Simulation summary

strontium hafnate (No. 99) by PBE0 → calculated least direct gap 6.41 eV, density 7.45 g/cm³, energy above competing phases 40 meV/atom; vs expt.: SrHfO3 (Pnma): band gap 6.1 eV (film, spectroscopic ellipsometry); SrHfO3 (orthorhombic perovskite, Pnma): density 7.6 g/cm³
Fe6N (No. 12) by r2SCAN meta-GGA → largest atomic moment 2.66 μB, magnetisation 2.42 T, size of the spin polarisation at Fermi level 9 %, lead of parallel spins over the best other order 74 meV per magnetic atom
LuHfCu3Al (No. 186) by r²SCAN, from the Fermi surface → mean plasma frequency 3.30 eV
TiFeSb (No. 216), no spin by r²SCAN+rVV10 → energy of formation -0.23 eV/atom
Al2SnTe4 (No. 15) by HSE06 hybrid DFT → calculated band gap 1.96 eV
ZnMn2O3 (No. 119) by r2SCAN meta-GGA → calculated least direct gap 0.62 eV
FeF4 (I4/mmm) by r2SCAN meta-GGA → net moment 0.00 μB/atom
NaFeC2 (No. 38) by r2SCAN meta-GGA → net moment 0.75 μB/atom